Computed values

formula & symmetry & system & measured & theory & remark & result \\
\hline
YSeO$_{3}$F & P2$_{1}$/c & - & - & HSE12 & - & calculated max. energy gap near E$_{F}$ 6.375 eV; calculated electronic gap between occupied and empty levels 6.375 eV \\
In$_{12}$Ga$_{3}$Si$_{2}$N$_{13}$ & C2 & far pair & - & hybrid DFT (HSE06) & - & calculated max. energy gap near E$_{F}$ 0.249 eV; calculated electronic gap between occupied and empty levels 0.249 eV; total spin magnetic moment of the cell 2 μB; highest spin moment of any atom 0.176 μB \\
In$_{2}$AlBSb$_{4}$ & Pmm2 & Ga incorporated on the In sublattice (Ga$_{In}$), 1 in 8 & - & hybrid DFT (HSE06) & - & calculated max. energy gap near E$_{F}$ 0.382 eV; calculated electronic gap between occupied and empty levels 0.382 eV \\
Ca5Ge3O11 & P-1 & P substituting for O (site 4 of 11), 1 in 22 & - & hybrid DFT (HSE06) & - & calculated max. energy gap near E$_{F}$ 1.994 eV; calculated electronic gap between occupied and empty levels 1.843 eV; total spin magnetic moment of the cell 1 μB; highest spin moment of any atom 0.415 μB \\
alpha-lithium oxide & - & Sn incorporated on the Li sublattice (Sn$_{Li}$), 1 in 16 & undoped Li2O (Fm-3m): band gap 8.0 eV & hybrid DFT (HSE06) & - & calculated max. energy gap near E$_{F}$ 1.208 eV; calculated electronic gap between occupied and empty levels 1.006 eV; total spin magnetic moment of the cell 1 μB; highest spin moment of any atom 0.145 μB \\
ordered In$_{0.75}$Al$_{0.25}$P$_{0.75}$Sb$_{0.25}$ & Cm & - & - & vdW-DF3-opt2 & - & calculated max. energy gap near E$_{F}$ 0.235 eV; calculated electronic gap between occupied and empty levels 0.235 eV \\
ordered Sc$_{0.625}$Al$_{0.375}$N & P2/m & neutral Al-on-Sc antisite defect (Al$_{Sc}$) (site 3 of 4), 32-atom cell & - & DFT (LDA) & - & calculated max. energy gap near E$_{F}$ 0.446 eV; calculated electronic gap between occupied and empty levels 0.446 eV \\
Li$_{4}$Ca$_{3}$Si$_{2}$N$_{6}$ & C2/m & neutral missing Ca atom (V$_{Ca}$) (12-fold site), 30-atom cell & - & r²SCAN+D3(BJ) & - & calculated max. energy gap near E$_{F}$ 2.621 eV; calculated electronic gap between occupied and empty levels 0.112 eV \\
HgZn$_{5}$Se$_{3}$Te$_{3}$ & Cm & - & - & DD-RSH-CAM & - & calculated max. energy gap near E$_{F}$ 1.806 eV; calculated electronic gap between occupied and empty levels 1.806 eV \\
In$_{3}$Ga$_{3}$P$_{4}$Sb$_{2}$ & Pmm2 & Ge incorporated on the P sublattice (Ge$_{P}$) (site 4 of 4), 1 in 8 & - & DFT (r2SCAN) & - & calculated max. energy gap near E$_{F}$ 0.323 eV; calculated electronic gap between occupied and empty levels 0.000 eV \\
PtNi$_{3}$O$_{6}$ & R3 & neutral Pt-on-Ni antisite defect (Pt$_{Ni}$) (site 1 of 3), 40-atom cell & - & r²SCAN0 & - & calculated max. energy gap near E$_{F}$ 1.960 eV; calculated electronic gap between occupied and empty levels 1.960 eV; total spin magnetic moment of the cell 0.000 μB; highest spin moment of any atom 1.768 μB \\
SrUO$_{4}$ (strontium uranate) & R$\bar{3}$m & - & - & DFT (r2SCAN) & - & calculated max. energy gap near E$_{F}$ 2.311 eV; calculated electronic gap between occupied and empty levels 2.311 eV \\
AgCrTiS4 & I212121 & - & - & HSEsol & - & calculated max. energy gap near E$_{F}$ 0.565 eV; calculated electronic gap between occupied and empty levels 0.565 eV; highest spin moment of any atom 2.916 μB \\
Ba$_{2}$WO$_{5}$ & Pnma & - & band gap 3.9 eV (powder, UV-vis diffuse reflectance) & MN12-SX & - & calculated max. energy gap near E$_{F}$ 4.503 eV; calculated electronic gap between occupied and empty levels 4.503 eV \\
CaYO$_{2}$Cl & C2/m & I incorporated on the Cl sublattice (I$_{Cl}$), 1 in 6 & - & HISS & - & calculated max. energy gap near E$_{F}$ 6.223 eV; calculated electronic gap between occupied and empty levels 6.223 eV \\
ordered NbAs$_{0.25}$P$_{0.75}$ & Pc & - & - & hybrid DFT (HSE06) & - & calculated max. energy gap near E$_{F}$ 0.290 eV \\
ScAl$_{5}$N$_{6}$ & P31m & neutral missing Al atom (V$_{Al}$) (site 2 of 2), 36-atom cell & - & DFT (r2SCAN) & - & calculated max. energy gap near E$_{F}$ 2.779 eV; calculated electronic gap between occupied and empty levels 0.886 eV \\
monoclinic Zn₃SSeTe & Pm & neutral V_S (site 2 of 2), 24-atom supercell & - & DD-RSH-CAM & - & calculated max. energy gap near E$_{F}$ 1.812 eV; calculated electronic gap between occupied and empty levels 1.812 eV \\
TlMnAlF$_{6}$ & P312 & neutral H interstitial (H$_{i}$), 27-atom cell & - & r²SCAN+rVV10 & - & calculated max. energy gap near E$_{F}$ 1.815 eV; calculated electronic gap between occupied and empty levels 1.341 eV \\
ordered Ga$_{0.875}$Al$_{0.125}$Te$_{0.25}$Se$_{0.75}$ & P3m1 & I incorporated on the Se sublattice (I$_{Se}$) (site 5 of 6), 1 in 18 & - & HLE16 & doubtful & calculated max. energy gap near E$_{F}$ 1.193 eV \\
Li$_{4}$WO$_{5}$ & P$\bar{1}$ & - & band gap 4.12 eV (powder, UV-Vis diffuse reflectance) & PBEsol+SOC & - & calculated max. energy gap near E$_{F}$ 3.397 eV; calculated electronic gap between occupied and empty levels 3.397 eV \\
Ga$_{3}$Se$_{2}$S & P3m1 & As incorporated on the Se sublattice (As$_{Se}$) (site 4 of 4), 1 in 12 & - & r²SCAN+D3(BJ) & - & calculated max. energy gap near E$_{F}$ 0.839 eV; calculated electronic gap between occupied and empty levels 0.000 eV \\
Sc4InGaON5 & P1 & close pair & - & mBEEF & - & calculated max. energy gap near E$_{F}$ 1.638 eV; calculated electronic gap between occupied and empty levels 0.000 eV \\
zinc-blende GaAs & F-43m & - & band gap 1.42 eV (sphalerite, 298 K) & evGW0@r²SCAN & - & calculated max. energy gap near E$_{F}$ 1.480 eV; calculated electronic gap between occupied and empty levels 1.480 eV \\